DFT results

1. monoclinic TaMoO5 (C2/c, #15): r²SCAN+U and HSE06 (remark: has imaginary modes) ε∞ 5.95, refractive index (RI) 2.44, optical birefringence 0.454, sub-gap reflectivity R 0.175, electronic polarizability 12.6 Å³ per formula unit, highest LO frequency of the IR-active modes 985 1/cm
2. C14H24Cl12MnN8Nb6 (Fm-3m): HSE ε∞ 3.34, refractive index (RI) 1.83, optical birefringence 0.000, sub-gap reflectivity R 0.086, electronic polarizability 94.9 Å³ per formula unit
3. Cs2Fe2P3O8F7 (Aea2): r²SCAN+U and HSE06 (remark: has imaginary modes) ε∞ 2.39, refractive index (RI) 1.55, optical birefringence 0.067, sub-gap reflectivity R 0.046, electronic polarizability 26.4 Å³ per formula unit, highest LO frequency of the IR-active modes 1314 1/cm
4. B-V2O5 (C2/c): r²SCAN ε∞ 7.94, ionic permittivity 84.4, refractive index (RI) 2.82, optical birefringence 0.843, sub-gap reflectivity R 0.227, electronic polarizability 11.9 Å³ per formula unit; vs experiment: V2O5 (Pmmn): electronic permittivity 4, refractive index 2.42
5. triclinic AgMnF6 (P-1, #2): r²SCAN+U and HSE06 ε∞ 3.14, ionic permittivity 3.22, refractive index (RI) 1.77, optical birefringence 0.209, sub-gap reflectivity R 0.078, electronic polarizability 10.1 Å³ per formula unit
6. orthorhombic CrThS3 (Pnma, #62): HSE ε∞ 7.96, refractive index (RI) 2.82, optical birefringence 0.165, sub-gap reflectivity R 0.227, electronic polarizability 17.4 Å³ per formula unit
7. Sr2NbO3N (Cmcm): HSE ε∞ 5.16, refractive index (RI) 2.27, optical birefringence 0.500, sub-gap reflectivity R 0.151, electronic polarizability 14.4 Å³ per formula unit
8. monoclinic Mg2ZnN2 (C2/m, #12): r²SCAN ε∞ 5.31, ionic permittivity 5.85, refractive index (RI) 2.30, optical birefringence 0.370, sub-gap reflectivity R 0.156, electronic polarizability 9.33 Å³ per formula unit
9. monoclinic BaNb2N4 (Cc, #9): r²SCAN ε∞ 5.87, ionic permittivity 8.67, refractive index (RI) 2.42, optical birefringence 0.199, sub-gap reflectivity R 0.173, electronic polarizability 20.0 Å³ per formula unit
10. monoclinic HgZn2Se3 (Cc, #9): HSE ε∞ 7.03, refractive index (RI) 2.65, optical birefringence 0.032, sub-gap reflectivity R 0.205, electronic polarizability 23.3 Å³ per formula unit
11. BaPdCr2O8 (P-3): HSE ε∞ 4.51, refractive index (RI) 2.12, optical birefringence 0.183, sub-gap reflectivity R 0.130, electronic polarizability 23.0 Å³ per formula unit
12. triclinic C22H12MnO8 (P-1, #2): r²SCAN+rVV10 and HSE06 ε∞ 3.27, ionic permittivity 1.28, refractive index (RI) 1.81, optical birefringence 0.531, sub-gap reflectivity R 0.083, electronic polarizability 42.3 Å³ per formula unit
13. ThOSe (P4/nmm): r²SCAN ε∞ 7.52, ionic permittivity 17.3, refractive index (RI) 2.74, optical birefringence 0.130, sub-gap reflectivity R 0.217, electronic polarizability 9.43 Å³ per formula unit
14. cubic Ba2BiRuO6 (Fm-3m, #225): r²SCAN and HSE06 (remark: has imaginary modes) ε∞ 6.92, refractive index (RI) 2.63, optical birefringence 0.000, sub-gap reflectivity R 0.202, electronic polarizability 24.2 Å³ per formula unit, highest LO frequency of the IR-active modes 672 1/cm
15. PbAl2S4 (Cccm): HSE ε∞ 5.79, refractive index (RI) 2.41, optical birefringence 0.135, sub-gap reflectivity R 0.170, electronic polarizability 24.0 Å³ per formula unit
16. monoclinic Ag2PtF8 (C2/m, #12): HSE ε∞ 3.42, refractive index (RI) 1.85, optical birefringence 0.352, sub-gap reflectivity R 0.089, electronic polarizability 16.1 Å³ per formula unit
17. tetragonal perovskite KNbO3: HSE ε∞ 4.68, refractive index (RI) 2.16, optical birefringence 0.175, sub-gap reflectivity R 0.135, electronic polarizability 8.53 Å³ per formula unit; vs experiment: KNbO3 (Amm2): electronic permittivity 4.69, refractive index 2.33 (at 633 nm); KNbO3 (orthorhombic, Amm2): size of the birefringence 0.1789 (single crystal, at 532 nm)
18. BiIn3S4 (Cc): r²SCAN and r²SCAN+rVV10 ε∞ 9.55, ionic permittivity 8.00, refractive index (RI) 3.09, optical birefringence 0.063, sub-gap reflectivity R 0.261, electronic polarizability 35.9 Å³ per formula unit
19. K2ZnGe2O6 (C2221): HSE ε∞ 2.69, refractive index (RI) 1.64, optical birefringence 0.030, sub-gap reflectivity R 0.059, electronic polarizability 14.6 Å³ per formula unit
20. SrCu2(BO3)2 (I4/mcm): HSE ε∞ 3.03, refractive index (RI) 1.74, optical birefringence 0.245, sub-gap reflectivity R 0.073, electronic polarizability 13.0 Å³ per formula unit
21. monoclinic Na2ZnO2 (P2_1/c, #14): HSE ε∞ 3.01, refractive index (RI) 1.74, optical birefringence 0.031, sub-gap reflectivity R 0.072, electronic polarizability 6.20 Å³ per formula unit
22. orthorhombic CuSiO3 (Pmma, #51): PBEsol+U ε∞ 3.42, refractive index (RI) 1.85, optical birefringence 0.220, sub-gap reflectivity R 0.089, electronic polarizability 6.23 Å³ per formula unit, highest LO frequency of the IR-active modes 1055 1/cm
23. CuAu-type InGaP2: r²SCAN ε∞ 9.66, ionic permittivity 2.62, refractive index (RI) 3.11, optical birefringence 0.014, sub-gap reflectivity R 0.263, electronic polarizability 16.2 Å³ per formula unit
24. monoclinic Al2TiBr8 (C2/c, #15): HSE ε∞ 3.14, refractive index (RI) 1.77, optical birefringence 0.086, sub-gap reflectivity R 0.077, electronic polarizability 33.3 Å³ per formula unit
25. orthorhombic Sn3GeO8 (Immm, #71): HSE ε∞ 3.95, refractive index (RI) 1.99, optical birefringence 0.094, sub-gap reflectivity R 0.109, electronic polarizability 16.2 Å³ per formula unit
26. rhombohedral KBrF6 (R-3m, #166): r²SCAN (remark: has imaginary modes) ε∞ 2.39, refractive index (RI) 1.55, optical birefringence 0.040, sub-gap reflectivity R 0.046, electronic polarizability 9.13 Å³ per formula unit, highest LO frequency of the IR-active modes 605 1/cm
27. monoclinic Na2BeB2O5 (C2/c, #15): HSE ε∞ 2.36, refractive index (RI) 1.53, optical birefringence 0.106, sub-gap reflectivity R 0.045, electronic polarizability 7.63 Å³ per formula unit
28. orthorhombic CaNb3O6 (Immm, #71): PBEsol+U ε∞ 11.5, ionic permittivity 13.3, refractive index (RI) 3.39, optical birefringence 0.357, sub-gap reflectivity R 0.296, electronic polarizability 22.6 Å³ per formula unit
29. orthorhombic KCuThS3 (Cmcm, #63): r²SCAN ε∞ 5.15, ionic permittivity 6.34, refractive index (RI) 2.27, optical birefringence 0.483, sub-gap reflectivity R 0.151, electronic polarizability 20.9 Å³ per formula unit
30. orthorhombic SrMgO2 (Pnma, #62): r²SCAN ε∞ 3.32, ionic permittivity 8.30, refractive index (RI) 1.82, optical birefringence 0.006, sub-gap reflectivity R 0.085, electronic polarizability 5.75 Å³ per formula unit
31. α-Sr2VO4: HSE ε∞ 4.36, refractive index (RI) 2.09, optical birefringence 0.006, sub-gap reflectivity R 0.124, electronic polarizability 11.8 Å³ per formula unit; vs experiment: electronic permittivity 5.93 (tetragonal K2NiF4-type, ceramic, 13 K, infrared reflectivity)
32. orthorhombic Ba(XeF2)5(AsF6)2 (Fmmm, #69): HSE ε∞ 2.22, refractive index (RI) 1.49, optical birefringence 0.128, sub-gap reflectivity R 0.039, electronic polarizability 38.1 Å³ per formula unit